According to r2SCAN, a neutral Cu-on-B antisite in CuB2SnO6 (P-1) (30-atom cell) has an average displacement of first-nearest-neighbor atoms away from the defect site of 0.265 Å and a largest displacement of a host atom of 0.654 Å.
According to PBEsol, the (11-20) surface of calcium nitride chloride (Ca2NCl) (P63/mmc) (slab thickness = 7.2 Å) has a surface formation energy of 0.9 J/m^2.
According to HSEsol, MgSnBi2(110) (I-42d) (slab thickness = 7.1 Å) has an EA of 4.3 eV.
At the PBEsol level, a neutral As-site vacancy (VAs) (site 2 of 3) in Ba2MgCu3As4 (P-4m2) (supercell size: 30 atoms) shows a density of states within about 0.4 eV of the Fermi energy of 0.213 states/eV per atom.
At the r2SCAN level, BaPd8P2(001) (C2/m) (slab thickness = 22.5 Å) shows an average nearest-neighbor distance ⟨d_NN⟩ of 2.407 Å, a film thickness t from the outermost nuclear positions of 20.75 Å and a minimum atomic pair distance r_min of 2.226 Å.
Experimentally, K2UO4 (I4/mmm) has a volume of 17.62 Å³/atom (diffraction). According to PBEsol, K2UO4 (I4/mmm) has a volume of 18 A^3/atom.
According to rev-vdW-DF2, the (010) surface of Ge2SeTe (Cm) (10.1 Å film) has a valence band maximum below the vacuum level of 5.1 eV.
According to r2SCAN, Tl2TiO3 (Pnma) has a unit-cell edge length a of 12.74 Å, a length of lattice vector b of 3.834 Å, a c-axis lattice parameter of 9.859 Å, a mass density of 6.959 g cm⁻³, an average nearest-neighbor distance ⟨d_NN⟩ of 2.061 Å and a minimum atomic pair distance r_min of 1.804 Å.
According to HSE06, a neutral Te-site vacancy (VTe) (site 2 of 4) in MgCd5S2Te4 (P1) (24-site supercell, all Δμ = 0 relative to the elemental phases) (remark: doubtful: it includes the strain energy of another functional's geometry) has an E_f of 2.4 eV.
According to EV93, a W-on-Ag substitution (WAg) in orthorhombic AgCNS (substitution level 1/8) (remark: doubtful) has a total magnetization of the cell of 1.001 μ_B and a highest spin magnetic moment among all atomic sites of 0.479 μ_B.
According to r2SCAN+D3(BJ), a neutral As-on-In antisite (AsIn) (site 3 of 4) in ordered InP0.875As0.125 (Pmmm) (32-site supercell, all Δμ = 0 relative to the elemental phases) (remark: doubtful: it includes the strain energy of another functional's geometry) has an E_f of 0.7 eV.
According to r2SCAN, Ta4V5WC5 (P3m1) has a density of states within about 0.4 eV of the Fermi energy of 0.408 states/eV per atom.
According to optB88-vdW, a Zn-on-Sn substitution (ZnSn) (4-fold site) in La2Pd4Sn3Ge (C222) (substitution level 1/9) (remark: doubtful: it includes the strain energy of another functional's geometry) has an energy of substitution of -0.2 eV.
At the r2SCAN+rVV10 level, MgMnBi2S4Cl2 (C2/m) (remark: not the ground state) shows a highest spin magnetic moment among all atomic sites of 4.471 μ_B.
Measurements on BaNb2O6 (C2221) find a band gap of 3.84 eV (powder, diffuse reflectance). According to LDA, barium metaniobate (BaNb2O6) (Pbam) has a calculated largest E_g near the Fermi energy of 2.524 eV and a calculated HOMO-LUMO gap of 2.524 eV.
At the HSE06 level, a neutral Pd-site vacancy (VPd) (site 6 of 7) in Pt3Pd13 (Amm2) (Pt-rich environment, 32 atoms per supercell) (remark: doubtful: it includes the strain energy of another functional's geometry) shows an E_f of 1.0 eV.